Simulation summary

Crystal & Space group & Case & experimental value & Method & Remark & Result \\
\hline
HfZr4S3Se7 & P3m1 & +2% uniaxial strain along [11-20] & - & r2SCAN+rVV10 & - & strain energy Es 3.535 meV atom⁻¹; tension-positive uniaxial stress 2.261 GPa \\
ZnIn2TiO6 & R3 & -3% uniaxial strain parallel to [0001] & - & vdW-DF-cx & - & strain energy Es 5.226 meV atom⁻¹; tension-positive uniaxial stress -4.526 GPa \\
Ta2WVC2 & Pm & - & - & LAK & doubtful: it includes the strain energy of another functional's geometry & formation enthalpy -0.49 eV per atom \\
Ti2SiGe3 & C2 & - & - & HSE & doubtful: it includes the strain energy of another functional's geometry & formation enthalpy -0.45 eV per atom \\
A15 Ta3Au & - & -0.5% uniaxial strain parallel to [001] & unstrained Ta3Au (Pm-3n): volume 17.78 Å³/atom (diffraction) & EAM (force field) & - & volume per atom 18.9 Å^3/atom \\
beta-wolfram & - & (001)-plane biaxial strain: +1.5% & - & mBEEF & - & DOS near EF (about ±0.2 eV) 0.304 states/eV per atom; strain energy Es 15.15 meV atom⁻¹; average in-plane stress (σxx + σyy)/2 (tensile > 0) 10.25 GPa \\
NbW2VC4 & Cmm2 & - & - & HSE & - & calculated bandgap energy 0.00 eV \\
Sc3InN4 & P-43m & - & - & GGA-PBEsol & - & calculated bandgap energy 2.22 eV \\
MgMnSe2 & Cm & - & - & GGA-PBEsol & not the ground state & lowest zone-center optical phonon frequency (negative if imaginary) 45.14 cm-1 \\
Sc2NbZn & P4/mmm & - & - & PET-MAD-S 1.6 (machine-learned potential) & - & Hill-averaged shear modulus GH 34.27 GPa; VRH Young's modulus 90.37 GPa; elastic stiffness coefficient c11 124.5 GPa; elastic stiffness coefficient c12 50.23 GPa; elastic stiffness coefficient c13 74.05 GPa; elastic stiffness coefficient c33 100.6 GPa \\
CdRh2Sn & Fm-3m & - & - & HISS & - & volume per atom 16.0 Å^3/atom \\
CaSiAs2 & I-42d & - & - & PET-OMat-S (machine-learned potential) & without LO-TO splitting & maximum zone-center phonon frequency (no LO-TO splitting) 396 cm-1 \\
Ni2AuCd & P4/mmm & +1% uniaxial strain along [100] & - & HSE & without LO-TO splitting & maximum zone-center phonon frequency (no LO-TO splitting) 216 cm-1 \\
AuBiO4 & I-4 & - & - & r²SCAN & doubtful & orientationally averaged effective hole mass (harmonic average) 2.030 m0 \\
Mn2As5P3 & P1 & - & - & r²SCAN & - & mean separation ⟨d⟩ between arsenic and its 4 closest neighbors 2.381 Å \\
Ba2NF & R-3m & +1.6% biaxial strain in the (0001) plane & - & GGA-PBEsol & - & lowest zone-center optical phonon frequency (negative if imaginary) -35.72 cm-1 \\
MgCd5Se4Te2 & P31m & - & - & r²SCAN & - & orientationally averaged effective hole mass (harmonic average) 0.314 m0 \\
Ba2BiSbO6 & C2/m & +3% uniaxial strain along [100] & unstrained Ba2BiSbO6 (C2/m): volume 15.54 Å³/atom (diffraction) & r2SCAN+D3(BJ)-ATM+SOC & - & volume per atom 15.8 Å^3/atom \\
TiFeNiSi2 & I-4m2 & - & - & r2SCAN+rVV10 & - & DOS near EF (about ±0.2 eV) 0.572 states/eV per atom \\
AgInSnTe3Se & P1 & - & - & HSE & - & maximum zone-centre phonon frequency ω_max of the modelled cell 217.4 cm-1; alloy formation enthalpy from the I-4 parent compounds AgInSnTe4 and AgInSnSe4 5.128 meV atom⁻¹ \\
BaAg2 & P6/mmm & - & - & HSE & - & DOS near EF (about ±0.2 eV) 0.393 states/eV per atom; mean Fermi speed 6.150 10⁵ m/s; Hill-averaged shear modulus GH 14.77 GPa; VRH Young's modulus 38.25 GPa; elastic stiffness coefficient c11 59.70 GPa; elastic stiffness coefficient c12 32.29 GPa \\
LuPd2Ag & P4/mmm & on the lattice of ScPd2Ag & - & r²SCAN & - & DOS near EF (about ±0.2 eV) 0.408 states/eV per atom; mean Fermi speed 2.835 10⁵ m/s \\
BaAl2SnO6 & R-3 & - & - & vdW-DF2 & - & maximum zone-centre phonon frequency ω_max of the modelled cell 592.4 cm-1 \\
HfNbO4 & I-4m2 & - & - & vdW-DF3-opt2 & without LO-TO splitting & maximum zone-center phonon frequency (no LO-TO splitting) 609 cm-1 \\